Computed values

Q: What does r2SCAN meta-GGA give for cubic mercuric telluride (No. 216)?
A: The density is 7.654 g/cm³, the mean distance to the nearest neighbour is 2.849 Å, the lattice constant a is 6.579 Å and the mean distance from the Hg site to its 4 nearest neighbours is 2.849 Å.
In experiments on it, the density is 8.0855 g/cm³ (coloradoite, X-ray) and a = 6.43 Å (zincblende, 298 K).

Task: estimate the DFT (PBEsol) result for Al5GaAs6 (No. 8).
Answer: volume 22.9 Å³ per atom

Q: What does DFT (PBE) give for MnCoLuO4 (No. 160) (-1.5% (0001) biaxial strain)?
A: The volume is 12.0 Å³ per atom.

Task: estimate the DFT-LDA result for Si2CN (No. 166).
Answer: volume 8.6 Å³ per atom

Task: estimate the rigid-ion Morse (force field) result for MgZn2O3 (Imm2) (+2% uniaxial strain along [010]).
Answer: energy relative to the unstrained cell 1.271 meV/atom and uniaxial stress, positive in tension 1.652 GPa

Q: What does DFT (PBE) give for In3AlN4 (Cmmm) (remark: doubtful: the gap is so narrow that the bands may be inverted)?
A: The mean electron mass is 0.10 electron masses.

Q: What does optB88-vdW give for Si2GeO6 (No. 5) (under uniaxial strain of +1% in the [010] direction, other dimensions fixed)?
A: The calculated smallest direct gap is 4.830 eV.

Q: What does DFT (PBE) give for TiMg2GeO6 (No. 146) (-1.6% (10-10) biaxial strain)?
A: The mean electron mass is 1.41 electron masses.

Q: What does DFT (PBEsol) give for Ni2PtFe (No. 166) (uniaxially strained by +1% along [0001])?
A: The density of states within about 0.2 eV of the Fermi level is 1.038 states/eV per atom, the mean Fermi velocity is 3.299 10⁵ m/s, the spin polarisation near the Fermi level is -63.06 %, the largest spin moment on one atom is 2.665 μB, the energy relative to the unstrained cell is 1.097 meV/atom and the uniaxial stress, positive in tension is 3.063 GPa.

Task: estimate the DFT-LDA result for Ni3Co3Ru2 (No. 115).
Answer: density of states within about 0.2 eV of the Fermi level 1.621 states/eV per atom, spin polarisation near the Fermi level -6.94 % and largest spin moment on one atom 1.021 μB

Task: estimate the DFT (PBE) result for Fe2NCl (No. 156) (lattice parameters set to Co2NCl values).
Answer: calculated band gap 0.00 eV

Q: What does DFT-LDA give for TlPbI3 (thallium lead triiodide) (No. 63)?
A: The volume is 37.7 Å³ per atom.
Experimentally, it has a volume of 40.81 Å³/atom (diffraction).

Task: estimate the DFT (PBE) result for CaSrTi2O6 (P4/mmm).
Answer: volume 12.0 Å³ per atom

Task: estimate the revPBE result for Hf3WC4 (Pm-3m) (on the lattice of Nb3WC4).
Answer: density of states within about 0.2 eV of the Fermi level 0.274 states/eV per atom

Task: estimate the DFT (PBEsol) result for MgCdHf2O6 (R3) (+3.38% shear strain between [0001] and [11-20]).
Answer: calculated smallest direct gap 3.684 eV

Task: estimate the HSE06 hybrid DFT result for Sr2TiSnO6 (P4/mmm).
Answer: calculated band gap 3.29 eV